According to GGA-PBEsol, InCdGaO4 (space group No. 160) (at 7.5 GPa) has a cell parameter a of 3.322 angstrom, a c lattice constant of 26.77 angstrom, a density ρ of 7.030 g cm⁻³ and an average nearest-neighbor distance of 2.007 angstrom.
According to SCAN, WS2 (space group P63/mmc) (on the lattice of WSe2) has a calculated lowest direct bandgap of 1.406 eV. When WS2 (P63/mmc) is measured, the smallest direct gap is 1.97 eV (roughly, as the A exciton's energy, at an unstated temperature, by spectroscopic ellipsometry, on exfoliated multilayer flakes).
At the SevenNet-l3i5 (machine-learned potential) level, Heusler VMn2Al (space group Fm-3m) (remark: without LO-TO splitting) shows an ω_max(Γ) of 366 1/cm.
At the r²SCAN level, Ge6S3SeTe2 (space group No. 12) shows a volume per atom of 22.9 A^3/atom.